Calculated properties

At the PBEsol level, Ta6VFe (Pmmm) shows a V/N of 16.1 Å³/atom.
At the SevenNet-l3i5 (machine-learned potential) level, Ba₂ScSe₄ (I4/mmm, tetragonal) shows a V/N of 31.9 Å³/atom.
According to r²SCAN, CsLiTeBr4Cl2 (C2) has a V/N of 37.0 Å³/atom.
At the PBEsol level, SrMnO₃ (strontium manganese trioxide) (R3̄c, rhombohedral) (remark: not the ground state) shows a V/N of 10.8 Å³/atom. Experiment gives SrMnO3 (P63/mmc) a volume of 11.64 Å³/atom (diffraction).
At the SevenNet-0 (machine-learned potential) level, ordered Cd₀.₇₅Hg₀.₂₅S (R3m, rhombohedral) shows a V/N of 26.5 Å³/atom.
At the PET-OMAD-S (machine-learned potential) level, WO₂ (tungsten(IV) oxide) (I4₁/amd, tetragonal) shows a V/N of 10.8 Å³/atom. In the lab, WO2 (P21/c) shows a volume of 11.09 Å³/atom (diffraction).
According to EAM (force field), Mg₂Cu (P4/mmm, tetragonal) has a V/N of 23.1 Å³/atom. In experiments on Mg2Cu (Fddd), the volume is 18.22 Å³/atom (diffraction).
At the r²SCAN+D3(BJ) level, Cu₄Sb₄Se₃STe₄ (Pm, monoclinic) (biaxial ε_∥ = -3%, (001) plane) shows a V/N of 24.2 Å³/atom.
According to PBEsol, MnFeCo₃Ni₃ (Cccm, orthorhombic) has a V/N of 10.6 Å³/atom.
According to PBEsol, LuCo₃CuC (P6/mmm, hexagonal) has a V/N of 11.5 Å³/atom.
At the PET-OMAD-S+D3(BJ) (machine-learned potential) level, Ag₂LiSbS₄ (I4̄2m, tetragonal) shows a V/N of 21.9 Å³/atom.
At the r²SCAN level, BiInO3 (Pna21) (+1.6% uniaxial strain along [010]) shows a V/N of 14.3 Å³/atom. When unstrained BiInO3 (Pna21) is measured, the volume is 13.99 Å³/atom (diffraction).
At the SevenNet-0 (machine-learned potential) level, BaIn₂O₄ (P2₁/m, monoclinic) (biaxial ε_∥ = -0.8%, (100) plane) shows a V/N of 16.2 Å³/atom. When unstrained BaIn2O4 (P21/c) is measured, the volume is 14.68 Å³/atom (diffraction).
At the r²SCAN+D3(BJ) level, Zr4S5Te3 (Pm) shows a V/N of 26.2 Å³/atom.
At the B3LYP level, orthorhombic BaSi2 (Pnma) shows a V/N of 31.0 Å³/atom. Experimentally, BaSi2 (Pnma) has a volume of 29.03 Å³/atom (diffraction).
According to SevenNet-0 (machine-learned potential), Sc₄P₃S (Cmmm, orthorhombic) (biaxial ε_∥ = -1.6%, (100) plane) has a V/N of 18.3 Å³/atom.